Calculated properties

silver hexaselenohypodiphosphate (space group R-3) | optB86b-vdW | calculated band gap E_g 0.31 eV
RbNaLu2O4 (space group R-3m) | HSE | calculated band gap E_g 5.29 eV
Ca2NiN2 (space group I4/mmm) | r²SCAN | calculated band gap E_g 0.93 eV
Fe2V2O5F3 (space group Amm2) | r2SCAN+U | calculated band gap E_g 0.56 eV
Na2DyScSe4 (space group R-3m) | HSE (remark: 4f levels left out) | calculated band gap E_g 2.33 eV
Th(SO4)F2 (space group P4/n) | r²SCAN | calculated band gap E_g 5.52 eV
NaBiTe2 (space group R-3m) | HSE | calculated band gap E_g 1.59 eV
BaAlBO4 (space group P31c) | DD-r2SCANH with spin-orbit coupling | calculated band gap E_g 7.82 eV
SrMnO3 (space group Pm-3m) | HSE | calculated band gap E_g 1.94 eV; vs experiment: SrMnO3 (4H hexagonal perovskite, P63/mmc): band gap = 2.5 eV (film, UV-Vis transmission)
K2PH2 (space group Cm) | HSE | calculated band gap E_g 2.49 eV
Ba3As2S8 (space group P-3m1) | G0W0 with spin-orbit coupling | calculated band gap E_g 2.80 eV
CaLuScO4 (space group Pmc2_1) | r²SCAN | calculated band gap E_g 4.20 eV